crystal & symmetry & system & method & remark & calculated band gap [eV] & experiment \\
\hline
Sc4CdCu2Zn & R-3m & - & DFT-HSE06 & - & 0.00 & - \\
Sc2FeZn4Ge2 & I4/mmm & - & GAM & - & 0.00 & - \\
GaO$_3$Sc & P6$_3$/mmc & - & GW (G0W0@PBEsol) & - & 3.56 & - \\
Nb3Ru4In & R-3m & -1.5% biaxial strain in the (0001) plane & HSE12s & - & 0.00 & - \\
Co$_2$Ge$_4$HfTi & P4mm & - & DFT-HSE06 & - & 0.00 & - \\
SeZn & P4$_2$/mnm & -1.5% biaxial strain in the (100) plane & DD-RSH-CAM & - & 3.01 & unstrained SeZn (phase not stated): band gap = 2.7 eV (300 K, direct; zincblende and wurtzite not distinguished) \\
C$_4$H$_6$Cl$_{10}$Sn$_4$ & P$\bar{1}$ & - & GW (G0W0@PBE) & - & 4.98 & - \\
Ge$_6$Ru$_6$Ti & P6/mmm & on the lattice of TiCo6Ge6 & PBEsol+DMFT & - & 0.00 & - \\
CHfMgNb & P2/m & - & r2SCAN+SOC & - & 0.00 & - \\
LaOSi & R$\bar{3}$m & - & r2SCANh & - & 1.06 & - \\
GdNiO2 & P4/mmm & at 4 GPa & DFT-HSE06 & - & 0.00 & - \\
Cd$_2$Hg$_2$S$_7$SeZn$_4$ & Pm & +3% shear strain between [010] and [001] & DFT-HSE06 & - & 1.73 & - \\
Co$_3$Ta & R$\bar{3}$m & - & PBEsol+DMFT & - & 0.00 & - \\
AlBNAs & P3m1 & - & DFT (LDA) & - & 0.00 & - \\
CuS$_4$W & P2/c & - & WC & doubtful: it relaxed to a cell whose proportions differ from the given one's by over 8% & 0.00 & - \\
Au$_2$Cu & Cmcm & -1% biaxial strain in the (001) plane & WC & - & 0.00 & - \\
O$_3$RuSr & P2$_1$/m & - & DFT (LDA) & - & 0.62 & O3RuSr (Pnma): band gap = 0 eV (a metal, no gap) \\
MnO$_4$S & Cmcm & - & HSEsol & - & 4.77 & - \\
monoclinic Ga$_2$S$_3$ & Cc & +1.12% shear strain between [001] and [010] & GLLB-SC & - & 3.42 & unstrained Ga2S3 (Cc): band gap = 3.2 eV \\
Mg$_4$O$_7$Zn$_3$ & R$\bar{3}$m & - & HSEsol & - & 4.15 & - \\
C$_5$H$_6$IN$_3$O$_2$ & P2$_1$2$_1$2$_1$ & at 2 GPa & HSE06+D3(BJ) & - & 2.56 & C5H6IN3O2 (P212121) at ambient pressure: optical gap = 2.53 eV (UV-Vis transmission cutoff) \\
corundum-type Mg$_4$O$_9$Ta$_2$ & - & at 6 GPa & DFT-HSE06 & - & 5.99 & - \\
Sr2Ni6Sn & C2/m & +1% uniaxial strain along [100], other dimensions held & HSE03 & - & 0.00 & - \\
GeW$_2$ & P$\bar{3}$1m & - & DFT-HSE06 & - & 0.00 & - \\